Simulation summary

rev-vdW-DF2 predicts that Ta3HfC4 (I4/mmm) has a mean atomic volume of 11.4 Å³ per atom. r²SCAN gives LaVBN (P4/nmm) (remark: doubtful) a mean atomic volume of 14.3 Å³ per atom. r²SCAN predicts that CdTe (4 GPa) has a mean atomic volume of 32.3 Å³ per atom. Measurements on CdTe (F-43m) at ambient pressure find a volume of 34.01 Å³/atom (diffraction). GGA-PBE predicts that LiF has a mean atomic volume of 8.4 Å³ per atom. When LiF (Fm-3m) is measured, the volume is 8.17 Å³/atom (diffraction). GGA-PBEsol predicts that ScAlN2 (P3m1) has a mean atomic volume of 12.2 Å³ per atom. LCBOP (force field) gives diamond (C) (9 GPa) a mean atomic volume of 5.6 Å³ per atom. Experiment gives C (Fd-3m) at ambient pressure a volume of 5.67 Å³/atom (303 K, diffraction). r²SCAN predicts that zinc-blende GaP (F-43m) has a mean atomic volume of 20.3 Å³ per atom. When it is measured, the volume is 20.24 Å³/atom (diffraction). GGA-PBE predicts that rutile ZnF2 (P42/mnm) (4 GPa) has a mean atomic volume of 11.7 Å³ per atom. Experiment gives ZnF2 (P42/mnm) at ambient pressure a volume of 11.56 Å³/atom (293 K, diffraction). r²SCAN gives SrAl2Si2 (P-3m1) a mean atomic volume of 22.6 Å³ per atom. LAK predicts that KScTe2 (R-3m) has a mean atomic volume of 33.7 Å³ per atom. r2SCAN+D4 predicts that zinc-blende BP (F-43m) has a mean atomic volume of 11.5 Å³ per atom. In the lab, BP (F-43m) shows a volume of 11.68 Å³/atom (diffraction). DFT-LDA gives In2PAs (I-42d) a mean atomic volume of 26.0 Å³ per atom. PBE+D4 predicts that Cs3RbH4 (Pm-3m) has a mean atomic volume of 30.5 Å³ per atom. PBE+D4 predicts that KCl has a mean atomic volume of 31.4 Å³ per atom. Experiment gives KCl (Fm-3m) a volume of 31.15 Å³/atom (diffraction). MACE-MPA-0 (machine-learned potential) predicts that niccolite (NiAs) has a mean atomic volume of 14.6 Å³ per atom. As measured, it has a volume of 14.07 Å³/atom (diffraction). EAM (force field) gives AuAg (P4/mmm) a mean atomic volume of 16.8 Å³ per atom.